First-principles data

formula & symmetry & functional & volume per atom [A^3/atom] & experimental value \\
\hline
SrZnSi & P-6m2, no. 187 & revTPSS & 23.6 & - \\
Ti4Tl2C3 & P-3m1, no. 164 & r²SCAN & 14.2 & - \\
Cu3Nb7O19 & P63/m & r²SCAN & 11.7 & - \\
Ba2PbO4 & Pbam & GGA-PBEsol & 17.5 & Ba2PbO4 (I4/mmm): volume 17.44 Å³/atom (diffraction) \\
Li3IrPd4Cd4In4 & Fm-3m, no. 225 & rev-vdW-DF2 & 17.2 & - \\
Dy3ThRu3 & R3m, no. 160 & r²SCAN & 22.1 & - \\
CaSb2O4 & P4_2/mbc, no. 135 & HSE & 19.0 & - \\
TiSnWO7 & P2_1/c, no. 14 & r2SCAN+rVV10 & 11.4 & - \\
RbAu5 & P6/mmm, no. 191 & r²SCAN & 22.0 & volume 21.30 Å³/atom (diffraction) \\
CdAl31As31Po & R3m, no. 160 & r2SCANh & 23.1 & - \\
TaW2Co2NiB3 & P21/c & DFT-LDA & 10.0 & - \\
YO(OH) & P21/m & r²SCAN & 11.0 & - \\
La2BiO2 & Cmcm, no. 63 & r2SCAN+rVV10 & 23.4 & - \\
YbCl2 & P-3m1, no. 164 & HSE06+D3 & 27.1 & YbCl2 (Pbca): volume 25.61 Å³/atom (diffraction) \\
Li2BaGeS4 & I-42m, no. 121 & r²SCAN & 22.6 & - \\
Mg2WPt9 & P4/mmm, no. 123 & r²SCAN & 15.2 & - \\